O3-RhNaO2 (space group No. 166), -3% (0001) biaxial strain by DFT (PBEsol) → mean atomic volume 10 Å³/atom [expt.: unstrained RhNaO2 (R-3m): volume = 10.75 Å³/atom (diffraction)]
cubic ZnTe by CHGNet 0.3.0 (machine-learned potential) → mean atomic volume 30 Å³/atom [expt.: volume = 28.22 Å³/atom (diffraction)]